* D019 SnTi3 (0001) surface, 7.1 Å thick film: DFT (PBE) γ_surf 1.6 J m⁻²
* In7As6Sb [#119]: DFT (PBEsol) bulk modulus 53 GPa
* NbSe2, neutral Nb vacancy defect in a sheet, Nb-rich limit, 36-atom supercell: DFT-LDA (remark: doubtful: it includes the strain energy of another functional's geometry) formation energy E_f 5.2 eV
* In3P2As [#8], neutral As vacancy defect, vs. pure elements, 30 atoms/cell: PET-OMat-S (machine-learned potential) formation energy E_f 2.2 eV
* ordered WSe1.25Te0.75 [#1], neutral Se vacancy defect (site 3 of 5), 24-atom supercell: HSE06@PBE calculated widest DOS gap near the Fermi level EF 0.924 eV, calculated HOMO-LUMO gap 0.924 eV
* AlP [#119], substitutional Si impurity at the P site, -0.8% biaxial strain in the (001) plane, 1/27 doping: revPBE+D3(BJ) (remark: doubtful: the moment doesn't fit the electron count, so bands are partly filled on this k-mesh) cell spin magnetic moment 0.501 Bohr magnetons, maximum atom-resolved spin moment 0.191 Bohr magnetons
* Ca2In [Pnma]: PET-OMAD-S (machine-learned potential) cell volume per atom 31 Å³ per atom [observed: volume 32.53 Å³/atom (diffraction)]
* W2VTaO11 [#160]: PET-MAD-S 1.6+D3(BJ) (machine-learned potential) cell volume per atom 15 Å³ per atom
* TiGeCSi [#156]: DFT (PBE) electronic density of states near the Fermi level (within about 0.2 eV) 0.133 states/eV per atom
* Zn5CdS3Se3 [#156]: MACE-MPA-0+D3(BJ) (machine-learned potential) ΔHf -0.7 eV per atom
* SnPbAg2Se4 [#82], substitutional In impurity at the Sn site, substitution level 1/4: DFT (PBE) (remark: doubtful: it includes the strain energy of another functional's geometry) substitution energy E_sub -0.3 eV
* MoSeTe [P-3m1], sheet, 1 layer: HSE06@PBE (remark: doubtful) electron affinity 3.1 eV